First-principles data

Compound  Space group  measured  Method  Remark  Largest atomic moment [μB]  Magnetisation [T]  Lead of parallel spins over the best other order [meV per magnetic atom]
Ac$_4$Ir$_6$O$_{19}$  I23  -  r2SCAN  -  0.60  0.00  -5
Cu$_3$SiO$_5$  C2/m  -  r2SCAN+U  -  0.73  0.00  -7
Mg$_2$VF$_6$  P4$_2$/mnm  -  r2SCAN+U  the magnetic order is undecided  2.28  0.34  0.0
MnSb$_2$O$_6$  P$\bar{3}$1m  saturation moment per atom = 0.5444 μB (powder, in a saturating field, 2.4 K, pulsed-field magnetisation up to 25 T); MnSb2O6 (P321): ordered moment = 4.6 μB (for Mn, at 2.6 K, by neutron diffraction, on a powder)  r2SCAN+U  -  4.37  0.00  -4